Calculated properties

| Crystal | Symmetry | Case | Functional | Result | experimental value |
|---|---|---|---|---|---|
| TaAl | P4/mmm | - | GGA-PBEsol | lattice constant a 2.803 angstrom; cell parameter along the c axis 4.171 angstrom; calculated density 10.53 g/cm^3; mean nearest-neighbour distance 2.803 angstrom; min. Ta–1NN distance 2.803 angstrom; longest Ta–X distance (X = first-shell neighbor) 2.877 angstrom | - |
| CuAlCr4S8 | F-43m | at 8 GPa | GGA-PBEsol | lattice constant a 9.610 angstrom; calculated density 4.154 g/cm^3; mean nearest-neighbour distance 2.238 angstrom; min. Al–1NN distance 2.223 angstrom; longest Al–X distance (X = first-shell neighbor) 2.223 angstrom; relative change in volume ΔV/V0 -6.494 % | CuAlCr4S8 (F-43m) at ambient pressure: a = 9.941 Å (300 K, synchrotron powder XRD) |
| Ni2Pt2GeSi3 | Pm | -1.6% uniaxial strain along [010] | GGA-PBE | lattice constant a 5.476 angstrom; b lattice parameter 3.484 angstrom; cell parameter along the c axis 5.964 angstrom; calculated density 9.696 g/cm^3; mean nearest-neighbour distance 2.378 angstrom; min. Si–1NN distance 2.355 angstrom | - |
| Y6ScInN8 | P2/m | - | GGA-PBEsol | lattice constant a 5.885 angstrom; b lattice parameter 3.390 angstrom; cell parameter along the c axis 11.14 angstrom; calculated density 6.106 g/cm^3; mean nearest-neighbour distance 2.371 angstrom; lattice angle β of the conventional cell 99.83 degrees | - |
| ordered Zr0.75Ti0.25O2 | Amm2 | - | GGA-PBE | lattice constant a 3.572 angstrom; b lattice parameter 7.103 angstrom; cell parameter along the c axis 10.57 angstrom; calculated density 5.568 g/cm^3; mean nearest-neighbour distance 2.004 angstrom | - |
| In2TeSe | R3m | - | PBE+D3(BJ) | lattice constant a 4.185 angstrom; cell parameter along the c axis 25.41 angstrom; calculated density 5.640 g/cm^3; mean nearest-neighbour distance 2.756 angstrom | - |
| HgZnSSe | R3m | +2% biaxial strain in the (0001) plane | GGA-PBEsol | lattice constant a 4.128 angstrom; cell parameter along the c axis 79.18 angstrom; calculated density 6.429 g/cm^3; mean nearest-neighbour distance 2.446 angstrom; min. Zn–1NN distance 2.312 angstrom; longest Zn–X distance (X = first-shell neighbor) 2.492 angstrom | - |
| Cd3PbS4 | Amm2 | - | GGA-PBEsol | lattice constant a 4.171 angstrom; b lattice parameter 8.793 angstrom; calculated density 5.181 g/cm^3; mean nearest-neighbour distance 2.560 angstrom | - |
| Na5LiS6 | Amm2 | - | GGA-PBE | lattice constant a 5.317 angstrom; b lattice parameter 13.13 angstrom; cell parameter along the c axis 7.578 angstrom; calculated density 1.973 g/cm^3; mean nearest-neighbour distance 2.499 angstrom | - |
| In2CrO6 | P-31m | -1.5% uniaxial strain along [0001] | GGA-PBEsol | lattice constant a 5.230 angstrom; cell parameter along the c axis 4.214 angstrom; calculated density 6.281 g/cm^3; mean nearest-neighbour distance 1.908 angstrom; min. O–1NN distance 1.837 angstrom; longest O–X distance (X = first-shell neighbor) 1.837 angstrom | - |
| AgAu2 | Immm | -1.5% biaxial strain in the (001) plane | GGA-PBEsol | lattice constant a 2.811 angstrom; b lattice parameter 4.035 angstrom; cell parameter along the c axis 8.816 angstrom; calculated density 16.66 g/cm^3; mean nearest-neighbour distance 2.811 angstrom; min. Au–1NN distance 2.811 angstrom | - |
| PbMgS2 | R3m | - | rev-vdW-DF2 | lattice constant a 4.088 angstrom; cell parameter along the c axis 23.34 angstrom; calculated density 4.360 g/cm^3; mean nearest-neighbour distance 2.549 angstrom | - |
| Ti3Nb2N5 | Immm | - | r²SCAN | lattice constant a 3.022 angstrom; b lattice parameter 4.314 angstrom; cell parameter along the c axis 15.38 angstrom; calculated density 6.618 g/cm^3; mean nearest-neighbour distance 2.124 angstrom; min. N–1NN distance 2.104 angstrom | - |
| ordered TiGe0.5Si1.5 | P2/c | +1% biaxial strain in the (001) plane | GGA-PBEsol | lattice constant a 4.862 angstrom; b lattice parameter 8.360 angstrom; cell parameter along the c axis 4.917 angstrom; calculated density 4.832 g/cm^3; mean nearest-neighbour distance 2.547 angstrom; min. Ti–1NN distance 2.554 angstrom | - |
| Pb4S2SeTe | P2/m | -0.5% biaxial strain in the (001) plane | GGA-PBE | lattice constant a 7.555 angstrom; b lattice parameter 4.363 angstrom; cell parameter along the c axis 7.630 angstrom; calculated density 7.692 g/cm^3; mean nearest-neighbour distance 3.045 angstrom; min. Pb–1NN distance 2.992 angstrom | - |
| ZrTi2MoN4 | R3m | at 3 GPa | GGA-PBE | lattice constant a 3.070 angstrom; cell parameter along the c axis 30.13 angstrom; calculated density 6.867 g/cm^3; mean nearest-neighbour distance 2.151 angstrom; min. Ti–1NN distance 2.111 angstrom; longest Ti–X distance (X = first-shell neighbor) 2.156 angstrom | - |